Computed values

Compound; Symmetry; Case; Functional; Remark; Volume [Å³ per atom]; observed
Ni2InSn; P-6m2; -; r2SCAN+rVV10; -; 17; -
SbAs2P9; P1; -; rVV10; doubtful; 22; -
Ta2TiIr; Fm-3m; -; HSE12s; -; 16; -
NbAgGa2; P4/mmm; -; GGA-PBEsol; -; 16; -
Zr4CoCu; Cmmm; -; HSE; -; 19; -
SrSn2Ge2; P-3m1; -; DFT-LDA; -; 26; -
HfOHI; R-3m; -; HSE06+D3(BJ); -; 15; -
LaIr2B2C; I4/mmm; -; WC; -; 13; -
LaNiAl4Ge2; R-3m; +2% biaxial strain in the (0001) plane; r²SCAN; -; 20; -
Ga4Al; C2/m; -; r²SCAN; -; 17; -
wurtzite InAs; -; -; LAK; -; 30; InAs (F-43m): volume 27.79 Å³/atom (diffraction)
TiAl; Pmma; -; TM; -; 16; -
Ba4Li3AgAs4; Imm2; -; GGA-PBEsol; -; 26; -
Cu2ZnSiS2Se2; C2; -; vdW-DF3-opt2; -; 19; -
defect stannite ZnGa2Se4; I-42m; -; r2SCAN+D4; -; 24; -
VNiGa2; P4/mmm; -; DFT-LDA; -; 12; -